Simulation summary

r2SCAN+rVV10 gives K2SiO3 (C2/m) a V/N of 15.8 Å^3/atom. Measurements on K2SiO3 (P21/c) find a volume of 16.80 Å³/atom (diffraction).